orthorhombic Co3HfIn3Zn3Zr2 in Imm2, (001) biaxial strain, ε = +1.5%
functional: r2SCAN
E_strained − E_unstrained: 2.498 meV per atom
direction-averaged in-plane stress σ_ip (positive for tension): 1.700 GPa

Rb3YCl6 in R-3
functional: r2SCAN
wavenumber of the lowest-lying optical phonon at the Brillouin zone centre (negative if imaginary): 48.74 cm⁻¹
⟨ε_∞⟩: 2.352
orientationally averaged refractive index in the long-wavelength limit: 1.534
double refraction (n_e − n_o): 0.006

rhombohedral CrV3Zr2 in R-3m
functional: AM05
density of states N(E) averaged over approximately E_F ± 0.2 eV: 1.489 states/eV per atom

orthorhombic SnTaTi2 in Cmcm
functional: HSE06
density of states N(E) averaged over approximately E_F ± 0.2 eV: 0.673 states/eV per atom

cubic MoZn4Zr in F-43m
functional: PBEsol
wavenumber of the lowest-lying optical phonon at the Brillouin zone centre (negative if imaginary): 99.95 cm⁻¹
electron-phonon interaction constant lambda: 0.189
conduction-electron mean free path at 300 K: 8.199 nm

Mo2W7 in P-3m1, on the lattice of Ti2W7
functional: PBEsol
density of states N(E) averaged over approximately E_F ± 0.2 eV: 0.499 states/eV per atom

1T-PdS2
functional: HSE06+D3(BJ)
wavenumber of the lowest-lying optical phonon at the Brillouin zone centre (negative if imaginary): 279.1 cm⁻¹

CdZn3S3Se in Pmm2
functional: WC
conduction-band effective mass: 0.14 m_e

orthorhombic La6O4PbSn in Cmmm
functional: LDA
remark: doubtful: it includes the strain energy of another functional's geometry
ΔE_f: -2.40 eV atom⁻¹

hcp Ag in P6_3/mmc
functional: PBEsol
e-ph resistivity at 300 K (I ∥ ab): 2.066 uOhm cm
c-axis resistivity due to electron-phonon scattering at 300 K: 1.909 uOhm cm
electron-phonon interaction constant lambda: 0.149
conduction-electron mean free path at 300 K: 43.55 nm
experimental value: Ag (Fm-3m): resistivity 1.62 μΩ cm (300 K, conductivity), resistivity 1.63 μΩ cm (293 K), electron–phonon coupling constant 0.13 (recommended thermodynamic lambda)

HfTa2WO10 in P4, on the lattice of HfV2WO10
functional: r2SCAN
remark: without LO-TO splitting
highest Γ-point phonon frequency: 1013 cm⁻¹

tetragonal BaS2 in I4/mcm
functional: HSE06
calculated E_gap: 2.25 eV
experimental value: BaS2 (C2/c): band gap 2.72 eV (nanostructure, diffuse reflectance)

tetragonal Ca2Ga3Y in P4/mmm
functional: optB88-vdW
atomic volume: 23.7 A^3/atom

triclinic Hg4S3Se3Zn2 in P1
functional: PBEsol
bulk modulus: 60 GPa

tetragonal FeIr2Mg3 in P4/mmm
functional: PBEsol
remark: not the ground state
atomic volume: 14.8 A^3/atom

tetragonal HgKLiSe2 in I-4m2
functional: LDA
calculated E_gap: 0.52 eV

HgSb2Se2Cl2 in C2/m, +0.8% biaxial strain in the (001) plane
functional: r2SCAN+D3(BJ)
calculated E_gap: 1.12 eV

Mn2CoAl in F-43m, -3% biaxial strain in the (110) plane
functional: r2SCAN
E_strained − E_unstrained: 25.96 meV per atom
direction-averaged in-plane stress σ_ip (positive for tension): -11.51 GPa

rhombohedral Ag4As2Sr in R-3m
functional: r2SCAN+SOC
atomic volume: 21.0 A^3/atom

monoclinic CdCu2S2SiTe2 in C2, -2% uniaxial strain parallel to [001]
functional: LDA
atomic volume: 22.2 A^3/atom

tetragonal CuHg2InSe4 in I-4, (001) biaxial strain, ε = +1%
functional: SevenNet-0 (machine-learned potential)
atomic volume: 28.2 A^3/atom

PtCoSi in F-43m, on the lattice of PtPdSi
functional: SCAN
calculated E_gap: 0.00 eV

KN3 in R-3m
functional: LDA
conduction-band effective mass: 1.03 m_e

rhombohedral AlCdSbSe in R3m
functional: LDA
atomic volume: 27.5 A^3/atom